{"formula": "bcc Nb", "xc": "PW91", "electronic density of states near the Fermi level (within about 0.2 eV) [states/eV per atom]": 1.558, "average electron speed at the Fermi level [10⁵ m/s]": 5.489}
{"formula": "SnMoS2Se2", "sg": "P3m1", "case": "+1.6% biaxial strain in the (0001) plane", "xc": "r²SCAN+rVV10", "electronic density of states near the Fermi level (within about 0.2 eV) [states/eV per atom]": 0.150}
{"formula": "TaSiC₂", "sg": "R3m", "xc": "PBE", "electronic density of states near the Fermi level (within about 0.2 eV) [states/eV per atom]": 0.391, "average electron speed at the Fermi level [10⁵ m/s]": 3.622}
{"formula": "AgCuAl", "sg": "Imm2", "case": "at 6 GPa", "xc": "SCAN", "electronic density of states near the Fermi level (within about 0.2 eV) [states/eV per atom]": 0.209, "average electron speed at the Fermi level [10⁵ m/s]": 11.45}
{"formula": "Pd₅AuSn₂", "sg": "Amm2", "case": "at p = 12 GPa", "xc": "PBEsol", "electronic density of states near the Fermi level (within about 0.2 eV) [states/eV per atom]": 0.341}
{"formula": "SrZnOsO₄", "sg": "I4mm", "xc": "AM05", "electronic density of states near the Fermi level (within about 0.2 eV) [states/eV per atom]": 0.427}
{"formula": "sudburyite (PdSb)", "case": "ε_biax = +4.5% in the (101̄0) plane, all other strains zero", "xc": "PBE", "electronic density of states near the Fermi level (within about 0.2 eV) [states/eV per atom]": 0.488, "E_strain [meV atom⁻¹]": 52.08, "mean biaxial stress (tension positive) [GPa]": 7.901}
{"formula": "A15 Mo₃Al", "xc": "SCAN", "electronic density of states near the Fermi level (within about 0.2 eV) [states/eV per atom]": 0.423}
{"formula": "HfTi₂Se₅Te", "case": "two-dimensional crystal, in the unit cell of HfZr₂Se₅Te", "xc": "PBE", "remark": "doubtful", "electronic density of states near the Fermi level (within about 0.2 eV) [states/eV per atom]": 0.146}
{"formula": "Fe₃Co₂Ni", "sg": "P4/mmm", "xc": "PBE", "electronic density of states near the Fermi level (within about 0.2 eV) [states/eV per atom]": 0.899, "electron spin polarization in an energy window around E_F [%]": -71.26, "largest atomic spin magnetic moment [μ_B]": 2.763}
{"formula": "Hf₂Ag", "sg": "I4/mmm", "xc": "AM05", "electronic density of states near the Fermi level (within about 0.2 eV) [states/eV per atom]": 0.410, "average electron speed at the Fermi level [10⁵ m/s]": 4.758}
{"formula": "ReSSe", "sg": "P6̄m2", "xc": "rev-vdW-DF2", "electronic density of states near the Fermi level (within about 0.2 eV) [states/eV per atom]": 0.934, "arithmetic mean of the Voigt and Reuss shear moduli [GPa]": 20.03, "VRH Young's modulus [GPa]": 51.84, "elastic modulus C11 [GPa]": 74.43, "elastic modulus C12 [GPa]": 31.31, "elastic modulus C13 [GPa]": 26.05}
{"formula": "Be₂YNbSi₂", "sg": "P3̄m1", "xc": "LDA", "electronic density of states near the Fermi level (within about 0.2 eV) [states/eV per atom]": 0.208}
{"formula": "PtAgCuAl", "sg": "Pmmm", "case": "-0.5% uniaxial strain along [010]", "xc": "r2SCAN", "electronic density of states near the Fermi level (within about 0.2 eV) [states/eV per atom]": 0.347, "average electron speed at the Fermi level [10⁵ m/s]": 7.718, "E_strain [meV atom⁻¹]": 0.080, "uniaxial tensile stress (negative in compression) [GPa]": -0.258}
{"formula": "CoPt₂NiSi₄", "sg": "Pm", "case": "in the unit cell of CoPt₂PdSi₄", "xc": "r2SCAN", "electronic density of states near the Fermi level (within about 0.2 eV) [states/eV per atom]": 0.297}
{"formula": "PtCu₃", "sg": "C2/m", "xc": "PBEsol", "electronic density of states near the Fermi level (within about 0.2 eV) [states/eV per atom]": 0.364, "average electron speed at the Fermi level [10⁵ m/s]": 6.655}
{"formula": "LaYCu₂Sb₄", "sg": "P4mm", "case": "under uniaxial strain of +2.4% in the [100] direction, other dimensions fixed", "xc": "LDA", "electronic density of states near the Fermi level (within about 0.2 eV) [states/eV per atom]": 0.320, "E_strain [meV atom⁻¹]": 5.295, "uniaxial tensile stress (negative in compression) [GPa]": 2.959}
{"formula": "TaWGe2", "sg": "R-3m", "xc": "PBE", "electronic density of states near the Fermi level (within about 0.2 eV) [states/eV per atom]": 0.854, "average electron speed at the Fermi level [10⁵ m/s]": 3.779}
{"formula": "ordered W₀.₅Mo₀.₅Co₃", "sg": "P6̄m2", "case": "at p = 5 GPa", "xc": "PBE", "electronic density of states near the Fermi level (within about 0.2 eV) [states/eV per atom]": 0.703, "electron spin polarization in an energy window around E_F [%]": -13.13, "largest atomic spin magnetic moment [μ_B]": 0.372}
{"formula": "Cd₄Sb₂Se", "sg": "P6̄m2", "xc": "r²SCAN+D4", "electronic density of states near the Fermi level (within about 0.2 eV) [states/eV per atom]": 0.132}
{"formula": "NbWSe₄", "sg": "P6̄m2", "case": "uniaxial [11̄00] strain of -1.5%", "xc": "PBE", "electronic density of states near the Fermi level (within about 0.2 eV) [states/eV per atom]": 0.448}
{"formula": "AgF", "sg": "Fm3̄m", "case": "in the unit cell of NaF", "xc": "PBE", "remark": "doubtful", "electronic density of states near the Fermi level (within about 0.2 eV) [states/eV per atom]": 0.215}
{"formula": "RuCoAl2", "sg": "P4/mmm", "case": "+2.25% shear strain between [110] and [001]", "xc": "r2SCAN", "electronic density of states near the Fermi level (within about 0.2 eV) [states/eV per atom]": 0.479, "average electron speed at the Fermi level [10⁵ m/s]": 4.577, "E_strain [meV atom⁻¹]": 2.666, "τ_shear [GPa]": 3.086}
{"formula": "InAs", "sg": "P6₃/mmc", "xc": "PBE", "electronic density of states near the Fermi level (within about 0.2 eV) [states/eV per atom]": 0.436, "average electron speed at the Fermi level [10⁵ m/s]": 7.455, "energy relative to wurtzite [meV atom⁻¹]": 230.9}
{"formula": "TaNbVN3", "sg": "P3m1", "case": "+3% uniaxial strain along [0001]", "xc": "PBE", "remark": "doubtful", "electronic density of states near the Fermi level (within about 0.2 eV) [states/eV per atom]": 0.092}
{"formula": "beta-LiPb", "sg": "Pm3̄m", "case": "uniaxial [110] strain of -1.2%", "xc": "PBE", "electronic density of states near the Fermi level (within about 0.2 eV) [states/eV per atom]": 0.340, "average electron speed at the Fermi level [10⁵ m/s]": 13.92}
{"formula": "ordered CdS₀.₅Te₀.₅", "sg": "R3̄m", "xc": "LDA", "electronic density of states near the Fermi level (within about 0.2 eV) [states/eV per atom]": 0.262, "average electron speed at the Fermi level [10⁵ m/s]": 5.557, "arithmetic mean of the Voigt and Reuss shear moduli [GPa]": 28.94, "VRH Young's modulus [GPa]": 76.55, "elastic modulus C11 [GPa]": 107.1, "elastic modulus C12 [GPa]": 52.87}
{"formula": "TaGa₃", "sg": "I4/mmm", "xc": "LDA", "electronic density of states near the Fermi level (within about 0.2 eV) [states/eV per atom]": 0.244, "average electron speed at the Fermi level [10⁵ m/s]": 4.385}
{"formula": "Ga₂Al₂N₃Sb", "sg": "Pm", "xc": "PBEsol", "electronic density of states near the Fermi level (within about 0.2 eV) [states/eV per atom]": 0.166}
{"formula": "ScFeGe", "sg": "P-62m", "case": "+1% biaxial strain in the (10-10) plane", "xc": "PBE", "electronic density of states near the Fermi level (within about 0.2 eV) [states/eV per atom]": 1.001, "electron spin polarization in an energy window around E_F [%]": -47.27, "largest atomic spin magnetic moment [μ_B]": 2.090, "E_strain [meV atom⁻¹]": 1.479, "mean biaxial stress (tension positive) [GPa]": 1.646, "experimental value": "unstrained ScFeGe (hexagonal Fe2P-type, P-62m): ordered moment 0.53 μB (single crystal, for Fe, 4 K, single-crystal neutron diffraction)"}
{"formula": "ZrVMn", "sg": "Imma", "xc": "PBE", "electronic density of states near the Fermi level (within about 0.2 eV) [states/eV per atom]": 0.853}
{"formula": "Ta₅AlSiC₃", "sg": "R3m", "xc": "vdW-DF-C09", "electronic density of states near the Fermi level (within about 0.2 eV) [states/eV per atom]": 0.342}